3C-SrIrO3: calculated and measured properties

### Bulk modulus
| source | value | notes |
|---|---|---|
| r²SCAN | 189 GPa | calculated |
| PBEsol | 192 GPa | calculated |
| experiment | 187.1 GPa | - |

### Band gap
| source | value | notes |
|---|---|---|
| r2SCAN+SOC | 0.00 eV | calculated |
| PBEsol | 0.00 eV | calculated |
| LDA | 0.00 eV | calculated |
| PBE | 0.00 eV | calculated |
| MS1 | 0.00 eV | calculated |
| HSE06 | 0.00 eV | calculated |
| MS-B86bl | 0.00 eV | calculated |
| r²SCAN | 0.00 eV | calculated |
| experiment | 0 eV | a metal, no gap |